compound	space group	functional	remark	calculated electronic band gap [eV]	expt.
CdSn3O7	P-1	DFT-HSE06	-	2.49	-
Sr7Cu16CdSi8Se32	C2	r2SCANh	-	1.88	-
wurtzite AlSb	P63mc	DFT-HSE06	-	1.63	AlSb (sphalerite, F-43m): band gap = 1.58 eV (300 K, indirect)
Ti7InAl2B8Sb	P3m1	DFT-r2SCAN	-	0.00	-
Ca8PoS7	R-3m	DFT-HSE06	-	1.06	-
Ag3SbS4	C2	DD-RSH-CAM with spin-orbit coupling	-	1.64	-
calcium silicon nitride	I-42d	DD-r2SCANH	-	6.20	CaSiN2 (orthorhombic, Pbca): optical gap = 4.16 eV (powder, diffuse reflection spectrum)
LiGdMg2(BF4)8	C2/m	DFT-HSE06	-	8.37	-
SrZn4S5	P2_13	DFT-HSE06	-	3.35	-
YPtPb	F-43m	DFT-PBEsol	-	0.00	-
CaCl2-type platinic oxide	-	DFT-HSE06	-	2.04	PtO2 (P-3m1): band gap = 1.3 eV (film, optical)
Ba10(AsO4)6(O2)	P-3	DFT-HSE06	-	4.05	-
2H-niobium(IV) telluride	P6_3/mmc	rev-vdW-DF2	-	0.00	NbTe2 (C2/m): band gap = 0 eV (a metal, no gap)
BaLaPd2	P2_1/m	DFT-r2SCAN	-	0.00	-
La7SbO12	R-3	DFT-HSE06	-	3.43	-
Cd3ZnTe4	I-42m	DFT-HSE06	-	1.68	-
Gd2ZrO5	Cmcm	DFT-HSE06	-	5.48	-
SrPbW2O8	I-4	DFT-r2SCAN	-	4.01	-
thorium ditelluride	P-3m1	DFT-HSE06	-	1.91	-
NaLa12Sn2VO24	R3	DFT-HSE06	-	1.77	-
Au2Ta12N11	R-3m	DFT-r2SCAN	-	0.00	-
Nd3Er4Pt3	P6_3mc	DFT-r2SCAN	4f levels left out	0.00	-
Ge12O3N14	Cm	DFT-HSE06	-	3.70	-
KGe3P3	Pnma	DFT-HSE06	-	1.79	-